Simulation summary

We ran r²SCAN on H₆NaOsSc [#216] (at 8 GPa) and found that its lowest optical-branch frequency at the BZ center (negative for an imaginary mode) is 202.9 cm-1.
When NbO₁₂Rb₄Ta₃ [#229] is calculated with SevenNet-0 (machine-learned potential), the lowest optical-branch frequency at the BZ center (negative for an imaginary mode) is -177.4 cm-1.
We ran r²SCAN+rVV10 on O₄TaV [#109] and found that its largest local spin magnetic moment μ_spin is 1.611 μ_B.
When Hf₃O₈Sr₂ [#12] (at 3 GPa) is calculated with MACE-MPA-0 (machine-learned potential), the mean atomic volume is 15.0 Å³/atom.
We ran GGA-PBEsol on Sc3Co2PdAg3Zn3 [Imm2] and found that its electronic DOS in a window of about ±0.4 eV centered on the Fermi energy is 0.641 states/eV per atom, its spin polarization around the Fermi energy is -3.93 %, its largest local spin magnetic moment μ_spin is 0.426 μ_B and its ΔH_mix relative to ScPdAgZn (F4̄3m) and ScCoAgZn (F4̄3m) is -2.925 meV atom⁻¹.
We ran r²SCAN on ordered In₀.₈Al₀.₂As [#119] and found that its polycrystalline shear wave velocity is 2.456 km/s and its θD from elastic constants is 270.6 K.
We ran MACE-MPA-0 (machine-learned potential) on RhPd2Sn [P4/mmm] and found that its E_form is -0.39 eV atom⁻¹.
As measured, Co2MnSn (Fm-3m) has a volume of 13.57 Å³/atom (diffraction). We ran DFT-LDA on Heusler Co₂MnSn and found that its mean atomic volume is 12.5 Å³/atom.
We ran MACE-MPA-0 (machine-learned potential) on Co₂Cr [#71] and found that its mean atomic volume is 10.7 Å³/atom.
We ran r²SCAN on Ca₆S₅Se [#12] (-3% strain applied along the [100] axis) and found that its distance from calcium to the furthest atom in its first coordination sphere is 2.909 angstrom and its average transverse strain is 0.746 %.
When C₃HfSi₂ [#44] is calculated with r²SCAN (remark: without LO-TO splitting), the highest optical phonon frequency at Γ is 800 cm-1.
When In₂Pd [#225] is calculated with DFT-LDA, the lowest optical-branch frequency at the BZ center (negative for an imaginary mode) is 135.1 cm-1.
We ran r²SCAN on Al₃Ga₂Se₈ [#12] and found that its lowest optical-branch frequency at the BZ center (negative for an imaginary mode) is 69.64 cm-1.
We ran GGA-PBEsol on Hf2N2Se [P63/mmc] and found that its elastic constant C13 is 99.69 GPa, its elastic constant C33 is 267.8 GPa, its elastic constant C44 is 84.43 GPa, its ν_VRH is 0.302, its isotropic aggregate VP is 5.090 km/s and its polycrystalline shear wave velocity is 2.711 km/s.
When SrSe3 [Pc] is calculated with GGA-PBEsol, the E_form is -0.99 eV atom⁻¹.
We ran r²SCAN on AlAu₂Zn [#8] and found that its electronic DOS in a window of about ±0.2 eV centered on the Fermi energy is 0.213 states/eV per atom, its average Fermi velocity is 11.27 10⁵ m/s, its isotropically averaged Drude plasma energy is 7.239 eV and its ρ × λ (directional average) is 12.02 10⁻¹⁶ Ω m².
We ran HSE on Mg2HgZnTe4 [Pmm2] and found that its theoretical lowest direct bandgap is 1.812 eV.
We ran HSE12 on Au₂BaGa₂ [#139] (+1.5% strain applied along the [001] axis) and found that its lowest optical-branch frequency at the BZ center (negative for an imaginary mode) is 54.46 cm-1.
We ran HSE on Cs₂I₆Te [#225] and found that its theoretical lowest direct bandgap is 2.334 eV.
We ran r²SCAN+rVV10 on Ge₂Se₃ [#166] and found that its a is 3.729 angstrom, its cell length c is 27.55 angstrom, its density is 5.737 g/cm^3 and its ⟨dNN⟩ is 2.603 angstrom.
When CGaOSc [#186] is calculated with HSE, the theoretical VBM–CBM gap is 2.21 eV.
When La₂MgPt₂ [#12] is calculated with HSE, the theoretical VBM–CBM gap is 0.00 eV.
When Al₄LiY [#164] is calculated with PET-OMat-S (machine-learned potential), the mean atomic volume is 19.4 Å³/atom.
When CuPt-ordered GaAs₀.₅Sb₀.₅ (+3% biaxial strain in (0001), no Poisson relaxation) is calculated with r²SCAN, the ⟨dNN⟩ is 2.549 angstrom, the shortest As–neighbor distance in the first coordination shell is 2.476 angstrom and the distance from arsenic to the furthest atom in its first coordination sphere is 2.595 angstrom.